Simulation summary

We ran r2SCAN+rVV10 with independent particles and HSE06's gap, at long wavelengths on BaPrAuS3 [Cmcm, orthorhombic] and found that its zero-frequency birefringence at the independent-particle level is 0.070 and its index of refraction n(λ → ∞) at the independent-particle level is 2.56.
We ran r2SCAN+rVV10 on LiCdAl3P4 [P-4m2, tetragonal] and found that its formation enthalpy is -0.61 eV per atom.
When Sc4SbSeBr4 [P2/m, monoclinic] is calculated with r2SCAN, for the best-conducting or the mean polarisation (remark: above a zero of ε1 at 1.61 eV that is too damped to count), the lowest plasmon energy ħω_p (highest-conductivity or averaged polarization) is 10.54 eV.
We ran r2SCAN on Li7Mn4As6 [Pmm2, orthorhombic] and found that its maximum magnetic moment on an individual atom is 4.05 μ_B, its μ_0M_s is 0.62 T, its magnitude of the spin polarisation of the Fermi-level density of states is 100 % and its energy advantage of parallel spin alignment over the best alternative arrangement is 15 meV per magnetic atom.
We ran r2SCAN on Ba2PbInTi2Nb2O12 [P-4m2] and found that its average volume per atom is 13.0 Å³ per atom.
We ran r2SCAN+rVV10 on a (100) slab of GaAlBi2 [I-42d, tetragonal] and found that its surface energy is 0.67 J m⁻².
We ran r2SCAN on Y2Ge3 [Fmmm] and found that its net magnetization is 0.00 μB/atom.
We ran strained cells' stresses (r2SCAN+rVV10) on MgHgCd2S4 [I-42m] and found that its longitudinal elastic constant c_l (input to AMSET) is 84 GPa.
We ran r2SCAN on CaGe(BO3)2 [R-3, rhombohedral] and found that its formation enthalpy is -2.60 eV per atom.
When YZr2N3 [P4/nmm, tetragonal] is calculated with r2SCAN, the modulus of rigidity is 147 GPa and the elastic modulus is 361 GPa.
When MgZn4S5 [I-4, tetragonal] is calculated with r2SCAN, the formation enthalpy is -1.11 eV per atom.
When Ca3YCuSi7 [P-6m2, hexagonal] is calculated with r2SCAN, the formation enthalpy is -0.51 eV per atom.
When Ge3Te2Se6 [Cccm, orthorhombic] is calculated with r2SCAN+rVV10, for the best-conducting or the mean polarisation, the threshold energy for interband transitions to give ε″ = 1 (most conductive or averaged polarisation) is 0.49 eV and the lowest plasmon energy ħω_p (highest-conductivity or averaged polarization) is 1.75 eV.
When Zr2SnGeTe2 [P4/nmm] is calculated with r2SCAN, the formation enthalpy is -0.81 eV per atom.
As measured, MoSe2 (2H, P63/mmc) has a density of 6.9 g/cm³. As measured, MoSe2 (P63/mmc) has a smallest direct gap of 1.55 eV (single crystal, 300 K, A exciton transition energy, exciton binding not added, piezoreflectance). We ran HSE06+D3 on MoSe2 [R3m, rhombohedral] and found that its calculated minimum vertical gap between the valence and conduction bands is 2.11 eV, its mass per unit volume is 7.47 g/cm3 and its signed distance to the hull of all other phases (positive above) is -239 meV/atom.
We ran Boltzmann equation in r2SCAN on Be2AlCN [R3m, rhombohedral] (temperature: 300) and found that its r2SCAN BTE lattice thermal conductivity at 300 K, averaged over x, y and z is 50.10 W/m-K, its smallest principal value of the lattice thermal conductivity tensor at 300 K calculated with the r²SCAN functional is 46.0 W/m-K, its ratio of maximum to minimum directional lattice thermal conductivity at 300 K from the Boltzmann transport equation with the r2SCAN functional is 1.13, its r2SCAN Boltzmann-equation mean phonon linewidth relative to frequency at 300 K is 0.64 % and its fraction of the phonon thermal conductivity carried by interband tunneling at 300 K (r2SCAN BTE) is 0.38 %.
We ran r2SCAN on Sr3FeVReO9 [P4mm, tetragonal] and found that its mass per unit volume is 6.49 g/cm3, its signed distance to the hull of all other phases (positive above) is 62 meV/atom, its cohesive energy is 5.79 eV per atom and its DOS at the Fermi level is 0.16 per eV per atom.
We ran r2SCAN+rVV10, for the best-conducting or the mean polarisation on Mg2Zr3N5 [I4/mmm, tetragonal] and found that its lowest plasmon energy ħω_p (highest-conductivity or averaged polarization) is 1.82 eV.
We ran HSEsol, of the electrons alone, at long wavelengths on CaSm2Se4 [I-42d, tetragonal] and found that its Δn is 0.002 and its refraction index is 2.830.
When a (311) slab of Hg2Sn17 [Fd-3m, cubic] is calculated with r2SCAN+rVV10 (remark: may be polar), the surface energy is 0.69 J m⁻².
Measurements on SiC (hexagonal, P63mc) find a mean surface energy of 3 J/m². When a (331) slab of B1 SiC is calculated with r2SCAN, the surface energy is 0.64 J m⁻².
When YIn2Ga3O9 [P63cm, hexagonal] is calculated with r2SCAN, the modulus of rigidity is 78 GPa and the elastic modulus is 205 GPa.
When Tl3MoBrF5 [Cm] is calculated with r2SCAN+U (remark: the magnetic order is undecided), the net magnetization is 0.30 μB/atom.
We ran HSE06 on LiAg3In4Te8 [P-4, tetragonal] and found that its calculated bandgap energy is 1.28 eV.
As measured, LaAlO3 (R-3c) has a band gap of 5.6 eV (single crystal, optical measurement). We ran HSE06 on rhombohedral LaAlO3 [R-3c] and found that its calculated bandgap energy is 5.31 eV.
We ran r2SCAN on ScMg4Hf3Ir8 [Pm-3m] and found that its formation enthalpy is -0.88 eV per atom.
When Y2ScRu2 [C2/c] is calculated with PBEsol, the mass per unit volume is 6.71 g/cm3 and the DOS at the Fermi level is 0.61 per eV per atom.
Experimentally, SnO2 (P42/mnm) has a thermal conductivity of 30.3 W/(m K) (ceramic, 311 K, 98% SnO2, bulk density 6.62 g/cm3). When alpha-PbO2-type SnO2 (temperature: 300) is calculated with Boltzmann equation in r2SCAN, the r2SCAN direction-averaged lattice thermal conductivity κ_L at 300 K is 28.0 W/m-K, the lowest directional κ_L at 300 K (r2SCAN, phonon BTE) is 25.12 W/m-K, the ratio of maximum to minimum directional lattice thermal conductivity at 300 K from the Boltzmann transport equation with the r2SCAN functional is 1.25, the r2SCAN Boltzmann-equation mean phonon linewidth relative to frequency at 300 K is 0.70 % and the fraction of the phonon thermal conductivity carried by interband tunneling at 300 K (r2SCAN BTE) is 0.95 %.
We ran r2SCAN on a (152) slab of AlGe2As [Pmm2, orthorhombic] (remark: may be polar) and found that its surface energy is 1.03 J m⁻².
We ran HSE06 on BONH2 [P212121, orthorhombic] and found that its calculated minimum vertical gap between the valence and conduction bands is 7.95 eV.
We ran r2SCAN on rock-salt HfN [Fm-3m] and found that its minimum plasma energy over polarizations is 9.33 eV, its second-largest principal plasma energy ħω_p as a fraction of the largest is 1, its flat-surface absorptance averaged over the solar spectrum is 8 %, its luminous transmittance in daylight (10 nm film) is 59 %, its localised surface plasmon Q factor (−ε_1/ε_2) for 633 nm light is 10.86 and its optical reflectivity at a wavelength of 633 nm is 96 %.
We ran r2SCANh, of the electrons alone, at long wavelengths on Li2Sn2Te3 [R-3m, rhombohedral] and found that its Δn is 0.736 and its refraction index is 3.776.